When the silver indium bismuth sulfide AgIn2BiS2 (space group I-4m2) is calculated with SCAN, the density of states N(E) averaged over approximately E_F ± 0.2 eV is 0.127 states/eV per atom.

We ran PET-MAD-S 1.6 (machine-learned potential) on KGaSnS4 (space group I-4) (-0.75% biaxial strain in the (001) plane) and found that its strain-induced change in total energy is 0.431 meV atom⁻¹ and its average in-plane stress (tensile positive) is -0.325 GPa.

When CuAsSe (space group P-3m1) is calculated with OFR2, the volume is 21 A^3/atom. Measurements on CuAsSe (Pbcn) find a volume of 21.29 Å³/atom (diffraction).

We ran r2SCAN on Ga3In3N2P2As2 (space group P1) and found that its density of states N(E) averaged over approximately E_F ± 0.4 eV is 0.054 states/eV per atom, its highest phonon frequency at q = 0 for the cell used in the calculation is 548.1 1/cm and its E_mix (ref. Ga3NPAs and In3NPAs, both Cm) is 63.66 meV atom⁻¹.

When CdHgZn2S4 (space group I-42m) is calculated with r2SCAN+D3(BJ), the low-frequency dielectric constant is 11.

When La2Ir3Ga (space group R-3m) is calculated with PET-OMat-S (machine-learned potential), the volume is 19 A^3/atom.

We ran HSE06 on CsAuMgTe2 (space group Cmme) (+1.5% biaxial strain in the (010) plane) (remark: without LO-TO splitting) and found that its highest phonon wavenumber at q = 0 (without LO–TO splitting) is 277 1/cm.

We ran HSE06 on Ca3Ag2Al (space group Cmmm) and found that its E_form is -0.2 eV/atom.